Simulation summary

Ni₂₄OsSi₇ (Pm3̄m) by DFT (PBEsol) => mean atomic volume 10.5 Å3/atom
Zr₃Ge₂O₁₀ (I4₁/a) by HSE06 hybrid DFT => calculated band gap 5.91 eV
CuZn23Mo7TcN32 (Cm) by r²SCANh => calculated band gap 1.91 eV
Ba2InAsTe2 (Pnma) by r²SCAN+rVV10 => crystallographic density Dx 5.59 g/cm3, formation energy ΔEcp relative to the most competing phases 110 meV/atom, energy of cohesion 3.95 eV/atom
AlTaO₄ (I4₁md) by DFT-LDA => bulk elastic modulus 243 GPa
V₇S₁₅ (P1̄) by r²SCAN+rVV10 => crystallographic density Dx 3.41 g/cm3, formation energy ΔEcp relative to the most competing phases 41 meV/atom, energy of cohesion 4.64 eV/atom, N(EF) 0.19 per eV per atom
Sr₁₁Ta₃O₁₈ (C2/c) by r²SCANh => maximum local moment m_max 0.29 Bohr magnetons, Js 0.00 T, E(lowest non-FM order) − E(FM) -3 meV per magnetic atom
Ni₂TiRe₂TeO₁₄ (P3) by r²SCAN+U+rVV10 => calculated band gap 2.77 eV
Mg3Ge2O5(OH)4 (P31m) by r²SCAN+rVV10 => formation enthalpy -2.06 eV/atom
alpha-CdSO₄ by r²SCAN+rVV10 => mean atomic volume 12.0 Å3/atom [expt.: volume 12.12 Å³/atom (diffraction)]
α-cristobalite GeO₂ by HSE06 hybrid DFT => calculated minimum direct band gap 5.45 eV [expt.: GeO2 (rutile, P42/mnm): band gap 4.68 eV]
Cu₂Ga₂Te₃Se (C2) by r2SCAN meta-GGA => ion-clamped dielectric constant (r²SCAN) 11.16
PbCu₁₆In₈B₇Se₃₁Cl (P1) by r²SCANh => net spin moment 0.00 μ_B/atom
Na₂HgSiO₄ (Pc) by r2SCAN meta-GGA => shear modulus 22 GPa, Young's modulus 61 GPa
diaspore (AlO(OH)) (Pnma) by HSE06 hybrid DFT => calculated band gap 7.63 eV
V2O5 (P4mm), metal: Li, role: cathode, start: crystal by HSE06 hybrid DFT (remark: the crystal is unstable) => average discharge voltage to a 1.5 V cutoff vs. Li metal 2.99 V
Se₃O₄ (P3₁21) by r²SCAN+rVV10 => mean atomic volume 18.5 Å3/atom
Sc₅Ge₄ (P4₁2₁2) by r2SCAN meta-GGA => bulk elastic modulus 89 GPa
TlSr₂InV₂O₁₀ (P1̄) by r2SCAN meta-GGA => formation enthalpy -2.48 eV/atom
La₃Ni₄ (31̄2̄1) (R3̄), treated as non-magnetic by r2SCAN meta-GGA => E_surf 0.83 J m-2
PbCl2-type ZrSb₂ by r2SCAN meta-GGA => mean atomic volume 24.3 Å3/atom [expt.: ZrSb2 (Pnnm): volume 24.13 Å³/atom (diffraction)]
monoclinic MoO₂ (P2₁/c) by r²SCAN+rVV10 => crystallographic density Dx 6.51 g/cm3, formation energy ΔEcp relative to the most competing phases -63 meV/atom, energy of cohesion 6.06 eV/atom, N(EF) 0.16 per eV per atom [expt.: density 6470 kg/m³ (298 K), cohesive energy 6.03 eV per atom (atomization enthalpy at 298 K, from measured heats, thermochemical cycle)]
Ag₂Cd₇S₈ (P4̄m2) by r²SCAN+rVV10 => formation enthalpy -0.63 eV/atom
Cs₄Cu₂Mg₂Ga₂Se₅S₃ (C2) by HSEsol => formation enthalpy -1.10 eV/atom
Pt₅Sb₃ (021) (Pbam) by r2SCAN meta-GGA => work function Φ 4.60 eV
CdPt4S5 (I-4m2) by r²SCAN+rVV10 => mean atomic volume 19.5 Å3/atom
RuIr (P6̄m2) by r2SCAN meta-GGA => net spin moment 0.00 μ_B/atom
LiAlTe₂ (010) (Pna2₁), against: water by HSE06, as a correction to r²SCAN+rVV10 => IP (HSE06) 6.15 eV, electron affinity (EA) from the HSE06 hybrid functional 3.02 eV
Ni₅Pd₇ (310) (C2/m) by r2SCAN meta-GGA => work function Φ 4.84 eV
Li2CuGa4 (P4/mmm), (103) surface by r2SCAN meta-GGA => work function Φ 4.09 eV
ZnInGaP₄H₄ (Pc) by HSE06 hybrid DFT => net spin moment 0.00 μ_B/atom
RbY₃(CN₂)₅ (P2₁/m) by a learned potential, on slabs that it relaxed and DFT didn't => average surface energy of the equilibrium crystal shape from slabs relaxed with a machine-learned potential rather than DFT 0.46 J m-2, Wulff area fraction of the main facet family from slabs relaxed with a machine-learning potential but not with DFT 57 %, equilibrium morphology flatness from MLFF-optimised slabs without DFT re-optimisation 2.5, elongation of the equilibrium crystal shape from slabs relaxed with a machine-learned potential rather than DFT 1.72, sphericity Ψ of the Wulff construction from slabs optimized with a machine-learned interatomic potential and not with DFT 0.70